First-principles data

GGA-PBEsol predicts that Be4SO7 (F-43m) has a V/N of 7.9 Å³/atom.
As measured, Y2AlSi2 (Immm) has a volume of 20.17 Å³/atom (diffraction). LDA predicts that Y2AlSi2 (Immm) has a V/N of 19.3 Å³/atom.
PET-OMAD-S (machine-learned potential) gives La2PdCu (Amm2) (remark: doubtful: it relaxed to a cell whose proportions differ from the given one's by over 8%) a V/N of 24.0 Å³/atom.
As measured, unstrained Ta3Au (Pm-3n) has a volume of 17.78 Å³/atom (diffraction). optB88-vdW gives A15 Ta3Au (Pm-3n, cubic) ((001) plane strained biaxially by +1%) a V/N of 18.1 Å³/atom.
GGA-PBEsol gives MgSnSe2 (R-3m) a V/N of 23.6 Å³/atom.
In the lab, unstrained Pb3O4 (P42/mbc) shows a volume of 18.20 Å³/atom (293 K, diffraction). LDA gives Pb3O4 (Pbam) (-0.75% biaxial strain in the (100) plane) a V/N of 15.6 Å³/atom.
GGA-PBEsol predicts that TaWPt6 (P-6m2, hexagonal) has a V/N of 15.2 Å³/atom.
HSE gives ZnCdAs2O7 (Cc, monoclinic) a V/N of 13.0 Å³/atom.